Simulation summary

a N5 Nb2 Ti3(001) slab (Immm) (22.8-Å-thick slab) was studied in DFT (PBE) (remark: doubtful: it includes the strain energy of another functional's geometry), where its surface energy equals 2.29 J/m².
Within PET-OMat-S (machine-learned potential), a tellurium atom occupying a sulfur lattice site (next to 2 Sn and 1 Ti) in S8 Sn3 Ti1 (R-3m) (1/16 substitution) is found to have a substitution energy of 0.61 eV.
S1 Sb2 Te2 (R3m) was studied in DFT-LDA (remark: doubtful: it includes the strain energy of another functional's geometry), where its formation energy equals -0.16 eV per atom.
a dicalcium cuprate(001) slab (Immm) (18.1-Å-thick slab) was studied in r²SCAN+D3(BJ) (remark: doubtful: it includes the strain energy of another functional's geometry), where its surface energy equals 1.18 J/m².
Within HSE06@PBE, a C2 Ca1 Mg1 N4(010) slab (C2/m) (8.6-Å-thick slab) is found to have an electron affinity of 1.34 eV.
Within r²SCAN+rVV10, a bismuth atom occupying a sulfur lattice site (3-fold site) in antimony sulfide (C2/m) (1/18 substitution) (remark: doubtful: it includes the strain energy of another functional's geometry) is found to have a substitution energy of 1.57 eV.
F4 Mn1 Na1 (P2<sub>1</sub>/c) was studied in MACE-MPA-0 (machine-learned potential), where its volume equals 13.8 Å³ per atom. As measured, it has a volume of 12.81 Å³/atom (diffraction).
A (100) film of Ga3 Zr1 (~10 Å thick, outermost Ga replaced by Si) was studied in DFT-LDA, where its calculated band gap equals 0.00 eV.
Within PET-OMat-S+D3(BJ) (machine-learned potential), Cs5Sr2Bi3 (I4/mmm) is found to have a bulk modulus of 14 GPa.
A tellurium atom occupying a bromine lattice site in Br1 Cs2 I1 (I4/mmm) (1-in-8 doping, with -0.8% equibiaxial strain parallel to (001)) was studied in PBE+D3, where its net spin moment of the cell equals 1 μB and its largest spin moment on one atom equals 0.727 μB.
Within PET-OMat-S (machine-learned potential), Ru2 Y5 (C2/c) is found to have a volume of 26.1 Å³ per atom.
A sheet of boron phosphide (P-6m2) (2 layers thick) was studied in rev-vdW-DF2, where its cleavage energy equals 0.38 J/m².
A nitrogen atom occupying an oxygen lattice site (next to 1 Hf and 1 Zr) in Ba2 Hf1 O6 Zr1 (P4/mmm) (16.7% N substitution) was studied in DFT (PBEsol) (remark: doubtful), where its largest spin moment on one atom equals 0.509 μB.
a K1 S2 Y1(11-20) slab (R-3m) (8.1-Å-thick slab) was studied in DFT (PBEsol), where its ionization energy equals 4.73 eV.
Hf2 N7 Ti4 Zr1 (I4mm) was studied in PET-OMat-S (machine-learned potential), where its bulk modulus equals 247 GPa.
Within DFT (PBEsol), a neutral Ni vacancy in L11 NiCu (R-3m) (32-atom cell) (remark: doubtful) is found to have a density of states within about 0.4 eV of the Fermi level of 0.919 states/eV per atom, a spin polarisation near the Fermi level of -14.58 % and a net spin moment of the cell of 2.078 μB.